How well do first-principles methods describe C2H2N10Rb2 (P21/c)?

### Volume
| source | value | notes |
|---|---|---|
| r2SCAN+rVV10 | 12.62 Å³/atom | calculated |
| lab | 13.02 Å³/atom | 100 K, diffraction |